1. zircon-type lanthanum(III) phosphate: PBEsol average electronic part of the relative permittivity 3.422, long-wavelength refractive index n∞ averaged over polarisation directions 1.850, Δn (ne − no) 0.117 [measured: LaPO4 (monazite, P21/c): refractive index = 1.785 (at 589 nm, least principal value)]
2. MgCaF4 in P4/mmm: LDA average electronic part of the relative permittivity 2.259, long-wavelength refractive index n∞ averaged over polarisation directions 1.503, Δn (ne − no) 0.007
3. Be4Se3S in P-43m: PBE average electronic part of the relative permittivity 5.826, long-wavelength refractive index n∞ averaged over polarisation directions 2.414, Δn (ne − no) 0.000
4. Rh2CaO4 in Fd-3m: PBE average electronic part of the relative permittivity 7.193
5. Ag4Br3Cl in Pm-3m: PBE average electronic part of the relative permittivity 5.679, long-wavelength refractive index n∞ averaged over polarisation directions 2.383, Δn (ne − no) 0.000
6. cubic perovskite potassium trifluoromagnesate in Pm-3m: PBE average electronic part of the relative permittivity 2.050, long-wavelength refractive index n∞ averaged over polarisation directions 1.432, Δn (ne − no) 0.000 [measured: electronic permittivity = 1.85 (single crystal, infrared reflectivity at room temperature), refractive index = 1.404 (powder, at 589 nm, grain immersion)]
7. wurtzite BP in P63mc: PBEsol (remark: doubtful) average electronic part of the relative permittivity 9.258, long-wavelength refractive index n∞ averaged over polarisation directions 3.043 [measured: BP (zinc-blende, F-43m): electronic permittivity = 8.2; BP (zincblende, F-43m): refractive index = 3.1 (visible range)]
8. xenotime yttrium(III) phosphate: PBEsol average electronic part of the relative permittivity 3.349, long-wavelength refractive index n∞ averaged over polarisation directions 1.830, Δn (ne − no) 0.111 [measured: refractive index = 1.72, size of the birefringence = 0.095 (xenotime, at 589 nm)]
9. chalcopyrite zinc germanium diphosphide: PBE (remark: doubtful) average electronic part of the relative permittivity 12.23, long-wavelength refractive index n∞ averaged over polarisation directions 3.497 [measured: electronic permittivity = 10.07 (chalcopyrite), refractive index = 3.1 (chalcopyrite, mid-infrared)]
10. cubic rubidium hexafluorogermanate: PBEsol average electronic part of the relative permittivity 1.961, long-wavelength refractive index n∞ averaged over polarisation directions 1.400, Δn (ne − no) 0.000 [measured: Rb2GeF6 (phase not stated): refractive index = 1.3961 (at 589 nm, middle principal value)]
11. barium rhenium hydride in P6_3/mmc: PBE average electronic part of the relative permittivity 3.720
12. Ba2ZrSnO6 in P4/mmm: PBEsol average electronic part of the relative permittivity 4.701, long-wavelength refractive index n∞ averaged over polarisation directions 2.168, Δn (ne − no) -0.006
13. Hf3CeO8 in Pm-3m: PBE average electronic part of the relative permittivity 5.957, long-wavelength refractive index n∞ averaged over polarisation directions 2.441, Δn (ne − no) 0.000
14. vacancy-ordered double perovskite rubidium hexachlorostannate(IV): PBEsol average electronic part of the relative permittivity 2.964, long-wavelength refractive index n∞ averaged over polarisation directions 1.722, Δn (ne − no) 0.000 [measured: refractive index = 1.665 (powder, at 589 nm, grain immersion in white light)]
15. zirconium(IV) molybdate in P-3m1: PBE+D3(BJ) average electronic part of the relative permittivity 4.017, long-wavelength refractive index n∞ averaged over polarisation directions 2.004, Δn (ne − no) -0.182
16. CdZn3Se2Te2 in Cmm2: PBE (remark: doubtful) average electronic part of the relative permittivity 8.542